At the AM05 level, Hf2MnPt9 (P4/mmm, #123) shows an average DOS within approximately ±0.4 eV of the Fermi level of 0.536 states/eV per atom, a degree of spin polarisation around E_F of 21.37 % and a maximum spin magnetic moment on a single atom of 3.880 μ_B.

According to WC, Ga2BN3 (Imm2, #44) (under an applied pressure of 10 GPa) (remark: doubtful) has a CBM effective mass of 0.39 m_e.

According to PET-OMat-S (machine-learned potential), Zr2TaMoGe2 (Pmc2_1, #26) has a lowest zone-center optical phonon frequency (negative if imaginary) of 100.3 1/cm.

At the MACE-MPA-0 (machine-learned potential) level, V2Ta5 (I4/mmm, #139) shows a K_0 of 194 GPa.

At the TM level, Pt3Ir2Co5 (P3m1, #156) shows a net spin moment of 1.1 μB/atom.

At the HSE06 level, Sc2InGaN4 (Imm2, #44) shows a volume of 14 Å^3/atom.

At the r²SCAN+rVV10 level, Tl3NbP2Cl2 (Fmm2, #42) shows a volume of 29 Å^3/atom.

At the revTPSS level, CdO (Fm-3m, #225) (under biaxial strain of -2% in the (001) plane) shows an average DOS within approximately ±0.2 eV of the Fermi level of 0.141 states/eV per atom, an energy relative to the unstrained structure of 8.540 meV per atom and an average in-plane stress (tensile positive) of -5.381 GPa.

At the r2SCAN level, TaMoRuRh5 (Pmm2, #25) shows a volume of 14 Å^3/atom.

At the r2SCAN level, MnPdO4 (P2_1/c, #14) shows an E_form of -1.2 eV atom⁻¹.

Experiment gives WSe2 (P-6m2) an optical gap of 1.74 eV (film, 1 layer, 0 K, photoluminescence of the neutral exciton). At the r²SCAN+D3(BJ) level, WSe2 (P-6m2, #187) (under an applied pressure of 2 GPa) shows a computed E_g of 1.3 eV.

Experimentally, LaSn3 (Pm-3m) has a volume of 27.34 Å³/atom (diffraction). At the PBEsol level, L12 LaSn3 shows a volume of 26 Å^3/atom.

At the LDA level, In5Te6 (C2/m, #12) (under biaxial strain of -4.5% in the (010) plane) shows a computed E_g of 0.0 eV.

According to rVV10, C3H12GaN (R3m, #160) (under an applied pressure of 8 GPa) (remark: without LO-TO splitting) has a maximum zone-center phonon frequency (no LO-TO splitting) of 3084 1/cm.

At the PBEsol level, MgTaPtAu (P4mm, #99) shows a volume of 16 Å^3/atom.

At the HSE06 level, Zn5SeTe4 (I-4m2, #119) shows an E_form of -0.7 eV atom⁻¹.